DFT results

TiSiO4 in Fmmm, at 6 GPa by PBE (remark: doubtful) => theoretical smallest direct gap 3.651 eV
Ni₂Sc₂SnTe in #160, at 9 GPa by PBE => theoretical smallest direct gap 0.780 eV
chlorargyrite (silver monochloride), +3.38% shear strain between [110] and [001] by PBEsol0 => theoretical smallest direct gap 4.636 eV; vs measured: unstrained AgCl (Fm-3m): smallest direct gap 5.15 eV (single crystal, direct transition at zone centre)
rock-salt BaTe in Fm-3m by PBE => theoretical smallest direct gap 1.993 eV
AlGa₃O₆ in #146, +0.8% biaxial strain in the (0001) plane by HSE06@PBE => theoretical smallest direct gap 5.151 eV; vs measured: Al0.5Ga1.5O3 (alloy, monoclinic beta, C2/m): band gap 5.15 eV (film, XPS energy loss onset)
N₂SnSr in #129, at 20 GPa by PBEsol => theoretical smallest direct gap 1.010 eV
Cs₄O₆TeW in #143 by B3LYP => theoretical smallest direct gap 3.940 eV
AsFPt in #156, at 2 GPa by PBEsol => theoretical smallest direct gap 1.403 eV
HfSeS in P-3m1, +3% biaxial strain in the (0001) plane by optB88-vdW => theoretical smallest direct gap 1.015 eV
Ba₄GaO₈Ta in #12, +3.6% uniaxial strain along [100] by HSE06@PBE => theoretical smallest direct gap 5.014 eV
MoS₈W₃ in #187 by PBEsol => theoretical smallest direct gap 1.502 eV; vs measured: Mo0.25W0.75S2 (alloy, P63/mmc): band gap 2.27 eV (1 layer, 300 K, scanning tunnelling spectroscopy)
Cs2PtI6 in Fm-3m by r2SCAN => theoretical smallest direct gap 0.769 eV; vs measured: optical gap 1.3 eV (powder, UV-vis-NIR with integrating sphere)
Pb3SnTi2O9 in Cm, +1% uniaxial strain along [010] by LDA+U (remark: doubtful: the cell may not be fully relaxed) => theoretical smallest direct gap 2.704 eV
O₆TiZn₂Zr in #12 by r2SCAN => theoretical smallest direct gap 2.889 eV
cubic perovskite barium zirconium oxide, +0.8% biaxial strain in the (110) plane by GW (G0W0@PBE) => theoretical smallest direct gap 4.672 eV; vs measured: unstrained BaZrO3 (cubic perovskite, Pm-3m): smallest direct gap 4.89 eV (UV-visible transmittance)
InGa2AlO6 in R3 by HSE06@PBE => theoretical smallest direct gap 4.098 eV
InN₃SiZn in #9 by PBEsol => theoretical smallest direct gap 1.859 eV
CaO₆Sr₂W in #225, at 8 GPa by vdW-DF-cx => theoretical smallest direct gap 2.891 eV; vs measured: CaO6Sr2W (P21/c) at ambient pressure: band gap 3.6 eV (powder, diffuse reflectance)
anti-K2NiF4-type OSb₂Sr₄ by HSE06@PBE => theoretical smallest direct gap 1.746 eV
O₅TaV in #107, at 8 GPa by PBEsol => theoretical smallest direct gap 0.203 eV
CdI2-type MgBr2 in P-3m1 by GW (G0W0@PBE) => theoretical smallest direct gap 6.609 eV; vs measured: band gap 8.2 eV
LaAlO3 in I4/mcm, +3% biaxial strain in the (001) plane by PBE0@PBE => theoretical smallest direct gap 6.285 eV; vs measured: unstrained LaAlO3 (R-3c): band gap 5.6 eV (single crystal, optical measurement)
BaO₉Pb₂Zr₃ in #38 by HSE06@PBE => theoretical smallest direct gap 4.513 eV
S₃Sn₂Te in #166, +1% uniaxial strain along [11-20] by HSE03 => theoretical smallest direct gap 0.441 eV
Al₃AsP₂ in #119 by GW (G0W0@PBE) => theoretical smallest direct gap 2.570 eV
HfO₆Zr₂ in #139, at 12 GPa by PBEsol => theoretical smallest direct gap 3.739 eV
AlGaN₂ in #156 by GW (G0W0@PBE) => theoretical smallest direct gap 3.835 eV
GeO₆SnTi₂ in #123 by PBEsol+U => theoretical smallest direct gap 1.700 eV
Ga₃N₄Y in #156 by PBE0@PBE => theoretical smallest direct gap 3.429 eV
AlGaO₃ in #148, -0.8% biaxial strain in the (0001) plane by HSE06@PBE => theoretical smallest direct gap 5.784 eV; vs measured: AlGaO3 (alloy, R-3c): band gap 6.45 eV (film, XPS energy-loss onset)
rutile titanium(IV) oxide, +2% uniaxial strain along [100], other dimensions held by GW (G0W0@PBE) => theoretical smallest direct gap 3.261 eV; vs measured: unstrained TiO2 (rutile, P42/mnm): smallest direct gap 3.2 eV
Al₂N₄ScY in #25, -0.75% biaxial strain in the (100) plane by PBE0 => theoretical smallest direct gap 2.816 eV